When SrSnSe$_{2}$ (space group R$\bar{3}$m) is calculated with DFT-PBEsol, the calculated band gap E$_{g}$ is 0.99 eV.

When the (111) surface of Rh (space group Fm-3m) (4.4 Å film) is calculated with DFT-PBEsol, the surface energy is 2.38 J m-2.

We ran HSE06@PBE on YNbO$_{4}$ (space group P2$_{1}$) and found that its calculated band gap E$_{g}$ is 4.82 eV. As measured, YNbO4 (C2/c) has a band gap of 4.4 eV (transmittance).

We ran PET-OMat-S (machine-learned potential) on the (10$\bar{1}$0) face of hcp Ti (10.2 Å slab) and found that its surface energy is 1.81 J m-2. When Ti (P63/mmc) is measured, the mean surface energy is 1.7 J/m².

When a Ti-for-Zr substitution in monoclinic ZrO$_{2}$ (space group P2$_{1}$/c) (1/8 substitution) is calculated with DFT (LDA) (remark: doubtful: it includes the strain energy of another functional's geometry), the energy of substitution is 1.62 eV.

We ran PBE+D3(BJ) on HgSbS$_{3}$ (space group P$\bar{1}$) and found that its calculated minimum direct band gap is 0.911 eV.

When the (110) face of ZrTiN$_{2}$ (space group P4/mmm) (6.6 Å slab) is calculated with DFT-PBEsol, the work function φ is 2.51 eV.

We ran DFT (LDA) on NbNi2Al (space group Fm-3m) (remark: doubtful: it includes the strain energy of another functional's geometry) and found that its ΔH$_{f}$ is -0.47 eV atom⁻¹.